Computed values

## Heusler TiAlRu2 (Fm-3m), neutral Al vacancy, 32-atom cell
DFT-PBEsol results
mean outward NN displacement Δr around the defect: -0.018 angstrom
maximum atomic displacement in the host lattice: 0.018 angstrom

## HfZrAl6 (No. 107), Sc_Hf defect, 20% Sc
DFT-PBE results
density of electronic states g(E) within roughly 0.4 eV on either side of the Fermi level: 0.275 states/eV per atom

## TeS3 (No. 229)
DFT-PBEsol results
calculated electronic band gap: 0.0 eV

## SiSSe, As_Se defect in a sheet, 1 in 12
DFT-PBE results
a: 3.393 angstrom
thickness between the outermost atoms: 2.874 angstrom
mean distance between the dopant and its 3 nearest neighbours: 2.464 angstrom
areal strain based on area per atom: -0.734 %

## Pb5S4Te (No. 12)
DFT-PBE results
remark: doubtful
direction-averaged hole mass mh (harmonic mean): 0.147 mₑ

## PAsO4 (No. 62), two-dimensional crystal, 1 layer
PBEsol+D3(BJ) results
electron affinity χ: 3.9 eV

## In2GeSiO7 (No. 8), V_O^0 defect (site 5 of 5), 33-atom cell
HSE06@PBE results
calculated largest spacing between adjacent energy levels near the Fermi level: 3.252 eV
calculated energy gap between occupied and unoccupied states: 3.252 eV

## NaMnSb (No. 129)
hybrid DFT (HSE06) results
calculated largest spacing between adjacent energy levels near the Fermi level: 1.281 eV
calculated energy gap between occupied and unoccupied states: 1.281 eV
largest local magnetic moment (spin contribution): 4.219 μB
experiment: ordered moment 4.08 μB (for Mn, at 24 K, by neutron diffraction)

## Mo3WO12 (No. 1)
DFT-PBEsol results
remark: doubtful
average nearest-neighbor distance: 1.767 angstrom

## W3Ge2Si4 (No. 42), (100) surface, 6.9 Å film
DFT (r2SCAN) results
density of electronic states g(E) within roughly 0.2 eV on either side of the Fermi level: 0.563 states/eV per atom

## NbW2MoS8 (P-6m2), neutral S-on-W antisite, 36-atom cell
r2SCAN+rVV10 results
density of electronic states g(E) within roughly 0.4 eV on either side of the Fermi level: 0.276 states/eV per atom

## Cd3HgSTe2Se (No. 8), V_Hg^0 defect, 32-atom cell, from the pure elements
DFT-PBEsol results
formation energy: 2.0 eV

## Si2CGe (No. 156), V_Ge^0 defect (site 2 of 2), 32-atom cell, from the pure elements
BLYP results
remark: doubtful: it includes the strain energy of another functional's geometry
formation energy: -3.1 eV

## L21 Ni2MgSn, (110) surface, 6.5 Å film
DFT (r2SCAN) results
density of electronic states g(E) within roughly 0.2 eV on either side of the Fermi level: 0.570 states/eV per atom

## W4MoN5 (No. 187), B_N defect (site 1 of 3), 1 in 20
DFT-PBEsol results
density of electronic states g(E) within roughly 0.4 eV on either side of the Fermi level: 0.493 states/eV per atom

## InAl2BSb4 (No. 160), Be_B defect, 1 in 4
DFT (r2SCAN) results
density of electronic states g(E) within roughly 0.4 eV on either side of the Fermi level: 0.097 states/eV per atom